Simulation summary

compound  symmetry  case  theory  V/N [Å³ per atom]  lab value
Ca$_2$PdO$_2$Cl$_2$  I4/mmm  -  SevenNet-0 (machine-learned potential)  17.4  -
aluminum antimonide  F-43m  -  r²SCAN  29.5  volume = 28.86 Å³/atom (diffraction)
SnSeO$_5$  Pnma  -  PBE  17.0  -
cubic scandium fluoride  -  -  PET-MAD-S 1.6 (machine-learned potential)  16.4  volume = 16.15 Å³/atom (300 K, diffraction)
MnFeNi$_2$  Pmmm  -  PET-OMat-S (machine-learned potential)  11.7  -
GeSi$_5$N$_8$  R-3m  (0001) in-plane biaxial strain of +0.75%  PET-OMat-S+D3(BJ) (machine-learned potential)  8.7  -
rock-salt lithium bromide  Fm-3m  -  r²SCAN  20.3  volume = 20.81 Å³/atom (diffraction)
lanthanum yttrium oxide  P3m1  -  LDA  14.3  -